Crystal, Symmetry, Case, observed, Theory, Remark, Result
IrCo₇, "P6̄m2, hexagonal", "biaxial ε_∥ = -1.5%, (0001) plane", -, PBEsol, -, volume 10.8 Å³ per atom
Ga₂GeSiO₇, "Cm, monoclinic", fixed In₂GeSiO₇ cell, -, PBE, doubtful, hole mass (harmonic mean over directions) 3.101 m_e
barium zinc oxysulfide, "Cmcm, orthorhombic", -, -, PBEsol, -, lowest optical phonon at the zone centre (negative if imaginary) 70.07 cm⁻¹; mean electronic relative permittivity 5.373; long-wavelength refractive index (mean over directions) 2.318
ordered GeS₀.₃₇₅Se₀.₆₂₅, "C2/m, monoclinic", -, -, PBEsol, -, volume 20.6 Å³ per atom
AgCuAu₂Sn₂, "Cmcm, orthorhombic", "biaxial ε_∥ = -1.2%, (001) plane", -, PBE, -, lattice constant a 13.38 Å; lattice constant b 5.865 Å; lattice constant c 6.023 Å; density 11.28 g/cm³; mean distance to the nearest neighbour 2.745 Å; shortest distance from Sn to its first shell of neighbours 2.752 Å
SnGe5Si2, R3m, -, -, PBE, -, volume 24.3 Å³ per atom
TiSnS2Se2, -, sheet, -, r2SCAN, -, density of states within about 0.2 eV of the Fermi level 0.129 states/eV per atom
LaOH, "Fddd, orthorhombic", at a pressure of 9 GPa, -, optB88-vdW, -, theoretical band gap 2.06 eV
Nowotny–Juza lithium zinc phosphide, -, -, -, PBEsol, -, lowest optical phonon at the zone centre (negative if imaginary) 237.9 cm⁻¹
Y₂ScAlN₄, "Cm, monoclinic", -, -, PET-OMAD-S+D3(BJ) (machine-learned potential), -, shear modulus (Hill average) 119.5 GPa; Young's modulus (Hill average) 293.6 GPa; Poisson's ratio (Hill average) 0.228; longitudinal speed of sound in a polycrystal 7.994 km/s; transverse speed of sound in a polycrystal 4.745 km/s; elastic Debye temperature 684.1 K
Ga₅Al₃P₄As₄, "R3m, rhombohedral", "biaxial ε_∥ = +2%, (101̄0) plane", -, MACE-MPA-0 (machine-learned potential), -, volume 22.7 Å³ per atom
Sb₂Se₂Te, -, "free-standing 2D crystal, under an in-plane biaxial strain of +1.5%", -, SevenNet-0 (machine-learned potential), without LO-TO splitting, highest zone-center phonon frequency 167 cm⁻¹
ordered AlSe₀.₇₅S₀.₂₅, "P3m1, trigonal", -, -, r2SCAN+D3(BJ), -, lattice constant a 3.693 Å; lattice constant c 16.29 Å; density 3.253 g/cm³; mean distance to the nearest neighbour 2.407 Å; shortest distance from Al to its first shell of neighbours 2.344 Å; longest distance from Al to its first shell of neighbours 2.574 Å
zincblende zinc(II) sulfide, -, -2% uniaxial strain parallel to [111], unstrained ZnS (F-43m): volume 19.09 Å³/atom (diffraction), PBEsol, -, volume 19.0 Å³ per atom
Mg₂ZnO₃, "P3̄m1, trigonal", +0.8% uniaxial strain parallel to [0001], -, HSE06@PBE, -, theoretical smallest direct gap 5.043 eV
Fe₂OSe, "R3̄m, rhombohedral", -, -, PBEsol, not the ground state, formation energy -0.35 eV per atom
ordered InAs₀.₇₅P₀.₂₅, "P4̄3m, cubic", -, -, PBE, -, volume 28.8 Å³ per atom
full-Heusler MnRu₂Si, -, "biaxial ε_∥ = -1.5%, (001) plane", -, PBEsol, -, net magnetic moment 0.75 μB per atom
hollandite-type manganese(IV) oxide, -, magnetic ordering: ferromagnetic, "MnO2 (rutile, P42/mnm): ordered moment 2.34 μB (for Mn, neutron scattering)", r2SCAN, -, largest spin moment on one atom 2.879 μB
TaSn, P63/mmc, -, -, rev-vdW-DF2, without LO-TO splitting, highest zone-center phonon frequency 223 cm⁻¹
InGaAl₂Se₆, "R3, rhombohedral", -, -, WC, -, lowest optical phonon at the zone centre (negative if imaginary) 73.01 cm⁻¹
defect chalcopyrite ZnGa2Se4, I-4, +1% biaxial strain in the (001) plane, -, LDA, -, "hole mass (harmonic mean over directions) 0.262 m_e; energy relative to the unstrained cell 0.946 meV/atom; mean in-plane stress, positive in tension 0.647 GPa"
HfSi5N8, I-4, -, -, GLLB-SC, -, theoretical band gap 5.46 eV
Ta₂Cr₃NbC₆, "Pmmm, orthorhombic", -0.75% uniaxial strain parallel to [010], -, PBEsol, -, "spin polarisation near the Fermi level 39.51 %; largest spin moment on one atom 1.860 μB; energy relative to the unstrained cell 1.183 meV/atom; uniaxial stress, positive in tension -4.699 GPa"